Computed values

1. Ga2Al2SbPAs2 (space group Fmm2, orthorhombic), neutral vacant phosphorus site, 32-site supercell, all Δμ = 0 relative to the elemental phases: SevenNet-l3i5 (machine-learned potential) formation energy 3.04 eV
2. normal spinel magnesium gallate: LDA lattice constant a 8.280 Å; vs experimental value: a = 8.286 Å (spinel, single crystal)
3. Lu3Pt3InSn2 (space group Amm2): LAK (remark: doubtful: it includes the strain energy of another functional's geometry) formation energy -1.05 eV/atom
4. tantalum disulfide (TaS2), iron at the tantalum position in a sheet, sublattice concentration 1/12: PBE (remark: doubtful) density of states within about 0.4 eV of the Fermi level 0.322 states/eV per atom
5. Hg3ZnSe2Te2 (space group P1, triclinic), neutral vacant mercury site (next to 1 Se and 3 Te), simulation box of 32 atoms: r2SCAN mean outward shift of the defect site's first shell of neighbours -0.327 Å, largest shift of a host atom 0.399 Å
6. TaNbC2 (space group P-6m2, hexagonal), antimony at the niobium position, sublattice concentration 1/9: LDA substitution energy 3.57 eV
7. SnSi4Ge11 (space group Pm): PBEsol volume 22.7 Å³/atom
8. Li4Mg3Bi (space group Im-3m, cubic): PBE density of states within about 0.4 eV of the Fermi level 0.324 states/eV per atom, shear modulus (Hill average) 18.86 GPa, Young's modulus (Hill average) 46.24 GPa, highest zone-centre vibration of the computed cell 314.5 cm⁻¹, Poisson's ratio (Hill average) 0.226, longitudinal speed of sound in a polycrystal 4.120 km/s
9. W3Mo2, (100) film, around 13 Å thick, {211} surface in the parent cubic setting, substitutional Ta on the outermost W sites: r2SCAN+rVV10 density of states within about 0.2 eV of the Fermi level 0.652 states/eV per atom
10. tetragonal tungsten disilicide (space group I4/mmm, tetragonal), vanadium at the tungsten position, -2.4% (001) epitaxial strain, dopant fraction 1/9: PBEsol density of states within about 0.4 eV of the Fermi level 0.183 states/eV per atom
11. zirconium monogermanide (ZrGe) (space group Pnma, orthorhombic), (0 1 0) slab, slab thickness = 7.9 Å: LDA work function 3.79 eV
12. CdHgSe2 (space group P-4m2, tetragonal), antimony at the mercury position, +0.5% (001) epitaxial strain, dopant fraction 1/8: PBE lattice constant a 4.435 Å, lattice constant c 6.235 Å, mean distance from the doped site to its 4 nearest neighbours 2.809 Å, change in volume per atom 1.268 %
13. zinc-blende cadmium sulfide (space group F-43m, cubic): rSCAN (remark: doubtful: it includes the strain energy of another functional's geometry) formation energy -0.79 eV/atom; vs experimental value: formation enthalpy -147.6 kJ/mol (powder, 298 K, oxide melt drop solution calorimetry)
14. In3Ga2As5 (space group Imm2, orthorhombic): r2SCAN lattice constant a 4.190 Å, lattice constant b 21.04 Å, lattice constant c 5.918 Å, density 5.465 g/cm³, mean distance to the nearest neighbour 2.522 Å, shortest distance between two atoms 2.455 Å
15. HfTaSi (space group Ima2, orthorhombic), (0 1 0) slab, slab thickness = 12.6 Å: PBEsol surface energy 3.20 J/m2
16. MnCoPtNi, (110) film, about 8 Å thick (on the ordered crystal's own axes), with Cu for the outermost Mn: PBEsol work function 5.15 eV